Calculated properties

With WC, we obtain for Co (Fm-3m) a DOS within ~0.2 eV of E_F of 1.138 states/eV per atom, a ⟨v_F⟩ of 3.753 10⁵ m/s, a spin polarization near E_F of -72.63 % and a maximum site-projected spin moment of 1.634 Bohr magnetons. Experiment gives Co (cubic close-packed (fcc), nanocrystalline, Fm-3m) an ordered moment of 1.8 μB (film, 21.6 nm, for Co, 300 K, SQUID magnetometry).
With PBE, we obtain for PtAgCuAl (Pmmm) (+3.6% [001] uniaxial strain) a volume per atom of 15.0 Å^3/atom.
With r2SCAN, we obtain for α-Cr2O3 a maximum site-projected spin moment of 2.745 Bohr magnetons. Experimentally, it has an ordered moment of 2.8 μB (for Cr, 4.2 K).
Calculations on Sc3AlN4 (Pmmm) ((100) biaxial strain, ε = +0.75%) with r2SCAN (remark: without LO-TO splitting) yield a highest optical phonon frequency at Γ of 694 cm^-1.
With rigid-ion Morse (force field), we obtain for ScAlO3 (C2/m) ((001) biaxial strain, ε = -1.5%) a volume per atom of 10.2 Å^3/atom. In experiments on unstrained ScAlO3 (Pnma), the volume is 9.30 Å³/atom (293 K, diffraction).
With LDA, we obtain for SnSi5 (P3m1) a lowest optical phonon frequency at Γ (imaginary shown as negative) of 70.01 cm^-1.
With rigid-ion Morse (force field), we obtain for BaSr2Sn3O9 (P4/mmm) (+2.4% strain along the [110] axis, no transverse cell relaxation) an energy relative to the unstrained structure of 6.492 meV/atom and a uniaxial stress (tension positive) of 6.191 GPa.
Calculations on Ni2GeSi (P2_1/m) ((001) biaxial strain, ε = +2%) with PBEsol yield a volume per atom of 12.7 Å^3/atom.
Calculations on GeSnO3 (Amm2) with rSCAN yield a calculated direct gap E_g,dir of 2.745 eV.
With WC, we obtain for TiWB3 (Cmcm) a DOS within ~0.2 eV of E_F of 0.373 states/eV per atom.
With PBE, we obtain for MgZn3Se4 (P3m1) (+4.5% biaxial strain in the (0001) plane) a volume per atom of 25.8 Å^3/atom.
Calculations on ZrNbN2 (P-6m2) with r2SCAN yield a lowest optical phonon frequency at Γ (imaginary shown as negative) of 157.2 cm^-1.
With r2SCAN+rVV10, we obtain for BN (P-6m2) a volume per atom of 8.7 Å^3/atom. When BN (F-43m) is measured, the volume is 5.91 Å³/atom (diffraction).
With AM05, we obtain for delta-WN (-0.8% [1-100] uniaxial strain) a DOS within ~0.2 eV of E_F of 0.514 states/eV per atom and a ⟨v_F⟩ of 7.065 10⁵ m/s.
Calculations on MgZnO2 (P3m1) ((0001) biaxial strain, ε = +1%) with PBE+D3(BJ) yield a volume per atom of 12.1 Å^3/atom.
Calculations on Ge2SiN4 (Pm) (-2% [010] uniaxial strain) with PET-OMAD-S+D3(BJ) (machine-learned potential) yield an energy relative to the unstrained structure of 5.798 meV/atom and a uniaxial stress (tension positive) of -8.138 GPa.
With PET-OMat-S (machine-learned potential), we obtain for Sc5In2N7 (C2/m) (C2/m configuration, 38% heteroatomic pairs) a volume per atom of 11.9 Å^3/atom.
Calculations on YScAl2N4 (Pmm2) (-3% [100] uniaxial strain) with PBEsol yield a volume per atom of 10.5 Å^3/atom.
With PBE+rVV10L, we obtain for epsilon-Ni3N ((0001) biaxial strain, ε = -2%) a calculated energy band gap of 0.00 eV.
With PBE, we obtain for ZrSe2 (Fm-3m) a ⟨v_F⟩ of 3.547 10⁵ m/s.
Calculations on Ag2In2IClBr2 (P4mm) with LDA yield a hole effective mass m_h* harmonically averaged over directions of 0.616 m_0.
With PBE, we obtain for PtCoNiAl (P4mm) a DOS within ~0.2 eV of E_F of 1.048 states/eV per atom, a ⟨v_F⟩ of 2.250 10⁵ m/s, a spin polarization near E_F of -46.06 %, a maximum site-projected spin moment of 1.276 Bohr magnetons, an intraband plasma frequency ω_p (isotropic average) of 4.378 eV and an unscreened plasma energy in the basal plane of 4.435 eV.
Calculations on Si7Ge3Sn4 (R3m) (under an applied pressure of 3 GPa) with PBE yield a calculated energy band gap of 0.00 eV.
Calculations on CaCdO2 (P4/mmm) with r2SCAN yield a calculated direct gap E_g,dir of 1.860 eV. In the lab, Cd0.5Ca0.5O (alloy, Fm-3m) shows an optical gap of 2.83 eV.
Calculations on Li2BiNbO6 (R-3) ((0001) biaxial strain, ε = -1%) with PET-MAD-S 1.6 (machine-learned potential) yield a volume per atom of 11.0 Å^3/atom.
Calculations on B2 CuPd (Pm-3m) ((001) biaxial strain, ε = -1%) with revPBE yield a ⟨v_F⟩ of 3.710 10⁵ m/s and an energy relative to the unstrained structure of 0.923 meV/atom.
Calculations on CoNiAl2 (P4/mmm) with MS2 (remark: doubtful: it includes the strain energy of another functional's geometry) yield an E_form of -0.67 eV atom⁻¹.
Calculations on Cd3ZnS4 (Cm) (+2.4% strain along the [100] axis, no transverse cell relaxation) with Stillinger-Weber (force field) yield an energy relative to the unstrained structure of 4.905 meV/atom and a uniaxial stress (tension positive) of 2.776 GPa.
Calculations on Cd3SSeTe (P3m1) with PBE yield an E_form of -0.54 eV atom⁻¹.
With SevenNet-l3i5 (machine-learned potential), we obtain for RbLaZr2S6 (P4/mmm) a volume per atom of 25.2 Å^3/atom.
With rigid-ion Morse (force field), we obtain for Ti2ZrSnO8 (I-4) (-2.4% uniaxial strain along [001]) an energy relative to the unstrained structure of 4.126 meV/atom and a uniaxial stress (tension positive) of -5.269 GPa.
With rVV10, we obtain for Hf3VS8 (P-3m1) ((0001) biaxial strain, ε = +1%) a volume per atom of 21.9 Å^3/atom.